Simulation summary

Q: What does r2SCAN give for the Ir-Rh-Cu compound Ir2RhCu (I-4m2, #119) (on the lattice of Ir2RhPt)?
A: The phonon-limited basal-plane resistivity at room temperature is 12.63 μΩ-cm, the c-axis resistivity due to electron-phonon scattering at room temperature is 42.22 μΩ-cm, the λe-ph is 0.447 and the electron mean free path at room temperature is 4.709 nm.

Q: What does PBEsol give for La2Pt2SbP (P3m1, #156) (remark: doubtful)?
A: The phonon-limited basal-plane resistivity at room temperature is 60.65 μΩ-cm, the c-axis resistivity due to electron-phonon scattering at room temperature is 423.9 μΩ-cm, the λe-ph is 0.337 and the electron mean free path at room temperature is 4.700 nm.

In the lab, TaGe2 (P6222) shows a resistivity of 70.5 μΩ cm (298 K).
Q: What does PBEsol give for tantalum digermanide (P4/nmm, #129)?
A: The phonon-limited basal-plane resistivity at room temperature is 19.09 μΩ-cm, the c-axis resistivity due to electron-phonon scattering at room temperature is 63.94 μΩ-cm, the λe-ph is 0.377 and the electron mean free path at room temperature is 6.869 nm.

Task: estimate the PBEsol result for ZrV2B6 (P6/mmm) (on the lattice of NbV2B6).
Answer: phonon-limited basal-plane resistivity at room temperature 8.410 μΩ-cm, c-axis resistivity due to electron-phonon scattering at room temperature 6.825 μΩ-cm, λe-ph 0.250 and electron mean free path at room temperature 13.05 nm

Task: estimate the PBEsol result for Ti3V3C4Si2 (P3m1, #156) (on the lattice of Ti3Ta3C4Si2).
Answer: phonon-limited basal-plane resistivity at room temperature 28.72 μΩ-cm, c-axis resistivity due to electron-phonon scattering at room temperature 77.38 μΩ-cm, λe-ph 0.516 and electron mean free path at room temperature 5.072 nm

Q: What does r2SCAN give for HfZrCN (R3m)?
A: The phonon-limited basal-plane resistivity at room temperature is 11.77 μΩ-cm, the c-axis resistivity due to electron-phonon scattering at room temperature is 12.73 μΩ-cm, the λe-ph is 0.475 and the electron mean free path at room temperature is 9.100 nm.

Task: estimate the r2SCAN result for Mg3PdAl3Ge2 (magnesium palladium aluminum germanide) (P-62m, #189).
Answer: phonon-limited basal-plane resistivity at room temperature 15.20 μΩ-cm, c-axis resistivity due to electron-phonon scattering at room temperature 10.02 μΩ-cm, λe-ph 0.224 and electron mean free path at room temperature 18.39 nm

Q: What does r2SCAN give for the Y-Cd-Cu compound YCdCu (I4mm, #107)?
A: The phonon-limited basal-plane resistivity at room temperature is 28.08 μΩ-cm, the c-axis resistivity due to electron-phonon scattering at room temperature is 40.04 μΩ-cm, the λe-ph is 0.759 and the electron mean free path at room temperature is 5.006 nm.

Task: estimate the r2SCAN result for SrCoRuGe2 (strontium cobalt ruthenium germanide) (I-4m2, #119).
Answer: phonon-limited basal-plane resistivity at room temperature 41.24 μΩ-cm, c-axis resistivity due to electron-phonon scattering at room temperature 17.63 μΩ-cm, λe-ph 0.299 and electron mean free path at room temperature 6.890 nm

As measured, V2AlC (P63/mmc) has a resistivity of 25 μΩ cm (300 K) and a resistivity of 80 μΩ cm (polycrystal, 295 K, four-probe).
Q: What does r2SCAN give for vanadium aluminium carbide (R3m, #160)?
A: The phonon-limited basal-plane resistivity at room temperature is 14.23 μΩ-cm, the c-axis resistivity due to electron-phonon scattering at room temperature is 68.61 μΩ-cm, the λe-ph is 0.407 and the electron mean free path at room temperature is 6.661 nm.

Q: What does r2SCAN give for ZnMoPt6 (P4/mmm) (on the lattice of MgMoPt6)?
A: The phonon-limited basal-plane resistivity at room temperature is 26.54 μΩ-cm, the c-axis resistivity due to electron-phonon scattering at room temperature is 65.01 μΩ-cm, the λe-ph is 0.318 and the electron mean free path at room temperature is 5.496 nm.

Task: estimate the r2SCAN result for the Ag-Zn-Al compound Ag2Zn5Al (I4/mmm, #139).
Answer: phonon-limited basal-plane resistivity at room temperature 8.088 μΩ-cm, c-axis resistivity due to electron-phonon scattering at room temperature 8.426 μΩ-cm, λe-ph 0.499 and electron mean free path at room temperature 11.46 nm

Q: What does r2SCAN give for the Pd-Rh-In compound PdRhIn2 (P4/mmm, #123)?
A: The phonon-limited basal-plane resistivity at room temperature is 17.00 μΩ-cm, the c-axis resistivity due to electron-phonon scattering at room temperature is 11.66 μΩ-cm, the λe-ph is 0.539 and the electron mean free path at room temperature is 11.26 nm.

Task: estimate the r2SCAN result for Nb2PtAl3 (P63/mmc) (on the lattice of Nb2NiAl3).
Answer: phonon-limited basal-plane resistivity at room temperature 25.71 μΩ-cm, c-axis resistivity due to electron-phonon scattering at room temperature 6.577 μΩ-cm, λe-ph 0.122 and electron mean free path at room temperature 21.15 nm

Task: estimate the PBEsol result for the W-Sn compound WSn (P6/mmm, #191) (on the lattice of VSn).
Answer: phonon-limited basal-plane resistivity at room temperature 19.36 μΩ-cm, c-axis resistivity due to electron-phonon scattering at room temperature 10.95 μΩ-cm, λe-ph 0.394 and electron mean free path at room temperature 8.112 nm

Task: estimate the PBEsol result for Zr2PdSb3 (zirconium palladium antimonide) (P-4m2, #115).
Answer: phonon-limited basal-plane resistivity at room temperature 28.13 μΩ-cm, c-axis resistivity due to electron-phonon scattering at room temperature 185.0 μΩ-cm, λe-ph 0.454 and electron mean free path at room temperature 5.503 nm